- CrGeON (space group Pmc21): r²SCAN log moment slope with log volume 0.18, hydrostatic bulk modulus 33.7 GPa
- V3CoNi2 (space group P4/mmm): r²SCAN log moment slope with log volume 7.66, hydrostatic bulk modulus 206 GPa
- Sr8ZnGa2 (space group C2/m): r²SCAN log moment slope with log volume 5.21, hydrostatic bulk modulus 16.7 GPa
- double perovskite Ca2CrReO6: r2SCAN+U log moment slope with log volume 0.39, hydrostatic bulk modulus 188 GPa
- DyFe2Ge2 (dysprosium iron germanide) (space group I4/mmm): r²SCAN (remark: 4f moments left out) log moment slope with log volume 0.55, hydrostatic bulk modulus 117 GPa
- Ag3Ni(PO4)2 (space group C2/m): r2SCAN+U log moment slope with log volume 0.08, hydrostatic bulk modulus 115 GPa
- Y2AlSi (yttrium aluminum silicide) (space group Pmc21): r²SCAN log moment slope with log volume 0.29, hydrostatic bulk modulus 79.4 GPa
- La9In2Ga (space group P4/mmm): r²SCAN log moment slope with log volume 10.4, hydrostatic bulk modulus 37.8 GPa
- LaFeCo2 (space group R-3m): r²SCAN log moment slope with log volume 0.83, hydrostatic bulk modulus 85.2 GPa
- Sc8FeGa2 intermetallic (space group C2/m): r²SCAN log moment slope with log volume 2.95, hydrostatic bulk modulus 66.8 GPa
- AlRu2O6 (aluminum ruthenium oxide) (space group P321): r²SCAN log moment slope with log volume 0.77, hydrostatic bulk modulus 244 GPa
- CrP4 (space group C2/m): r²SCAN log moment slope with log volume 1.59, hydrostatic bulk modulus 97.7 GPa [observed: CrP4 (C2/c): bulk modulus = 132.3 GPa (powder, X-ray diffraction in a diamond anvil cell)]
- YFe2Co2B (yttrium iron cobalt boride) (space group Cmm2): r²SCAN log moment slope with log volume 0.81, hydrostatic bulk modulus 153 GPa
- NdMg2Ni9 intermetallic (space group R-3m): r²SCAN (remark: 4f moments left out) log moment slope with log volume 1.34, hydrostatic bulk modulus 144 GPa
- LaCo4Al (space group Cmmm): r²SCAN log moment slope with log volume 0.73, hydrostatic bulk modulus 113 GPa
- ScNiIrSn intermetallic (space group F-43m): r²SCAN log moment slope with log volume 1.50, hydrostatic bulk modulus 166 GPa
- V4CrSi3 (vanadium chromium silicide) (space group I4/mcm): r²SCAN log moment slope with log volume 4.49, hydrostatic bulk modulus 191 GPa
- Ti3MoMn2 intermetallic (space group P4/mmm): r²SCAN log moment slope with log volume 1.37, hydrostatic bulk modulus 102 GPa
- FeRhIrPd intermetallic (space group P4mm): r²SCAN log moment slope with log volume 0.78, hydrostatic bulk modulus 232 GPa
- orthorhombic dicobalt phosphide: r²SCAN log moment slope with log volume 2.13, hydrostatic bulk modulus 195 GPa
- Mn3Ni4Sn intermetallic (space group R-3m): r²SCAN log moment slope with log volume 0.41, hydrostatic bulk modulus 149 GPa
- LaV2Si2C (space group P4/mmm): r²SCAN log moment slope with log volume 2.62, hydrostatic bulk modulus 143 GPa
- Zr3Fe3CuGe2 (zirconium iron copper germanide) (space group P-62m): r²SCAN log moment slope with log volume 0.76, hydrostatic bulk modulus 137 GPa
- Sc4BiSbN (space group Cmcm): r²SCAN log moment slope with log volume 2.43, hydrostatic bulk modulus 85.9 GPa